Calculated properties

ScCu2GaO4 (P-3m1) by DFT (PBEsol) → elastic stiffness coefficient c33 440.7 GPa, elastic stiffness coefficient c44 22.89 GPa, Hill-averaged Poisson ratio 0.353, longitudinal sound velocity vl (polycrystalline) 6.401 km/s, polycrystalline transverse sound velocity 3.052 km/s, Debye temperature from elastic wave velocities 449.1 K
lead strontium titanium oxide (PbSrTi2O6) (Amm2, orthorhombic) by mBJ → CBM effective mass 0.92 m₀
Ge2S3Se, two-dimensional crystal by r2SCAN meta-GGA → calculated Eg (direct) 0.556 eV
SnGe3Si2N8 (Pm) by DFT (PBEsol) → CBM effective mass 0.31 m₀
thallium aluminum oxide (TlAlO2) (Fd-3m, cubic) by DFT (PBE) → cell volume per atom 17 Å³/atom [observed: TlAlO2 (R-3m): volume 14.90 Å³/atom (diffraction)]
Ag3In4 (I4/mmm), +1.5% biaxial strain in the (001) plane by DFT-LDA → cell volume per atom 20 Å³/atom
Al4P3As (Amm2, orthorhombic) by DFT (PBEsol) → ε∞ (isotropic average) 8.676, mean long-wavelength refractive index 2.946
nisbite (nickel diantimonide) by MACE-MPA-0 (machine-learned potential) → cell volume per atom 22 Å³/atom [observed: volume 20.95 Å³/atom (diffraction)]
CsTlIBr (P4/mmm) by DFT-LDA → wavenumber of the lowest-lying optical phonon at the Brillouin zone centre (negative if imaginary) -42.40 cm⁻¹
metacinnabar (mercuric sulfide) by r2SCAN meta-GGA → longitudinal sound velocity vl (polycrystalline) 3.223 km/s, polycrystalline transverse sound velocity 1.375 km/s, Debye temperature from elastic wave velocities 155.5 K [observed: HgS (cinnabar, P3121): longitudinal speed of sound 2.4 km/s, transverse speed of sound 1.27 km/s; HgS (phase not stated): Debye temperature 152 K (calorimetric, extrapolated to 0 K)]
scandium indium nitride (ScInN2) (P4/mmm, tetragonal) by PET-OMat-S (machine-learned potential) → cell volume per atom 12 Å³/atom
Ge2CO2 (I-4m2, tetragonal) by DFT-LDA → CBM effective mass 0.27 m₀
lithium bismuth oxide (Li5BiO) (F-43m, cubic), pressurized to 4 GPa by DFT (PBEsol) → CBM effective mass 0.08 m₀
LiHTa2O6 (R3, rhombohedral) by vdW-DF → hole effective mass (harmonic mean over directions) 2.432 m₀
Ba2LaRuO6 (R-3) by PET-OMat-S+D3(BJ) (machine-learned potential) → cell volume per atom 16 Å³/atom [observed: Ba2LaRuO6 (P-1): volume 15.59 Å³/atom (diffraction)]
rutile niobium dioxide by AM05 (remark: doubtful: it includes the strain energy of another functional's geometry) → formation energy -2.5 eV per atom [observed: formation enthalpy -797 kJ/mol (rutile type)]